First-principles data

Task: estimate the DFT-HSE06 result for Mg4B6O13 in #217.
Answer: theoretical band gap 6.75 eV

Q: What does DFT-r2SCAN give for Ca2PbSnSi2O10 in #4?
A: The theoretical band gap is 2.15 eV.

Q: What does DFT-HSE06 give for lanthanum(III) oxide in #60?
A: The theoretical band gap is 5.39 eV.
As measured, La2O3 (P-3m1) has a band gap of 5.5 eV (optical edge).

Task: estimate the DFT-r2SCAN result for CsBa3Sc12Ge4N9 in #129.
Answer: theoretical band gap 0.00 eV

Task: estimate the DFT-HSE06 result for Zr5Al2C3 in #166.
Answer: theoretical band gap 0.00 eV

Task: estimate the DFT-HSE06 result for CaPaF6 in Fm-3m.
Answer: theoretical band gap 3.55 eV

Task: estimate the DFT-HSE06 result for Rb3Sc3Te2Se4 in #164.
Answer: theoretical band gap 1.00 eV

Q: What does HSEsol give for ScTaN in #129?
A: The theoretical band gap is 0.00 eV.

Task: estimate the DFT-r2SCAN result for K4Mo14N21 in #146.
Answer: theoretical band gap 0.00 eV

Q: What does DFT-r2SCAN give for CsPr5Ru9Ir3Si10Sb2 in #25 (remark: 4f levels left out)?
A: The theoretical band gap is 0.00 eV.

Q: What does DFT-r2SCAN give for MnSiTe3 in #12?
A: The theoretical band gap is 0.00 eV.

Task: estimate the DFT-r2SCAN result for V9W5Se24 in Pmm2.
Answer: theoretical band gap 0.00 eV

Task: estimate the DFT-HSE06 result for skutterudite Sn3Ir2Te3 in R-3.
Answer: theoretical band gap 1.14 eV

Q: What does DFT-HSE06 give for Na2CaOs4P4 in #139?
A: The theoretical band gap is 0.00 eV.

Q: What does r2SCAN+U+rVV10 give for YAgP2S6 in Cc?
A: The theoretical band gap is 2.30 eV.

Q: What does r2SCAN+rVV10 give for Cd3I5 in #164?
A: The theoretical band gap is 2.15 eV.